Computed values

Task: estimate the PET-OMAD-S (machine-learned potential) result for lanthanum scandium oxide (P-6m2).
Answer: bulk modulus 125 GPa

Task: estimate the PBEsol result for Li (Fm-3m) (+1.2% biaxial strain in the (110) plane).
Answer: volume 20.4 Å³ per atom
In the lab, unstrained Li (Fm-3m) shows a volume of 21.35 Å³/atom (diffraction).

Q: What does PBEsol give for In2PAs (I-42d)?
A: The shear modulus (Hill average) is 29.16 GPa, the Young's modulus (Hill average) is 75.40 GPa, the elastic constant C11 is 85.98 GPa, the elastic constant C12 is 47.92 GPa, the elastic constant C13 is 48.11 GPa and the elastic constant C33 is 85.87 GPa.

Task: estimate the PBEsol result for rock-salt calcium monosulfide.
Answer: volume 22.4 Å³ per atom
Measurements on CaS (Fm-3m) find a volume of 23.03 Å³/atom (diffraction).

Task: estimate the AM05 result for α-elemental thallium (remark: without LO-TO splitting).
Answer: highest zone-center phonon 86 cm⁻¹

Q: What does WC give for AuGa2 (Fm-3m) (at 2.5 GPa)?
A: The volume is 18.5 Å³ per atom.
When AuGa2 (Fm-3m) at ambient pressure is measured, the volume is 18.57 Å³/atom (diffraction).

Task: estimate the r²SCAN result for SrAg2Si2 (I4/mmm).
Answer: volume 20.2 Å³ per atom
In the lab, it shows a volume of 20.11 Å³/atom (diffraction).

Q: What does PBEsol give for Li2CaGeO4 (I-42m)?
A: The lowest optical phonon at the zone centre (negative if imaginary) is 182.7 cm⁻¹, the mean lattice thermal conductivity at 300 K is 6.994 W/(m K), the lattice thermal conductivity across the c axis at 300 K is 8.008 W/(m K), the lattice thermal conductivity along the c axis at 300 K is 4.965 W/(m K) and the mean lattice thermal conductivity at 300 K with a single isotope of each element is 7.122 W/(m K).

Task: estimate the r²SCAN result for AgAl3 (I4/mmm).
Answer: phonon-limited resistivity at 300 K 6.0 μΩ cm

Q: What does r²SCAN give for MgZnO2 (P3m1)?
A: The volume is 11.8 Å³ per atom.

Task: estimate the LDA result for RhCuAl (F-43m).
Answer: density of states within about 0.2 eV of the Fermi level 0.433 states/eV per atom, mean Fermi velocity 5.906 10⁵ m/s, shear modulus (Hill average) 7.34 GPa, Young's modulus (Hill average) 21.70 GPa, elastic constant C11 174.1 GPa and elastic constant C12 157.9 GPa

Task: estimate the PBEsol result for AlBAs2 (R3m) (-1.5% biaxial strain in the (0001) plane).
Answer: bulk modulus 99 GPa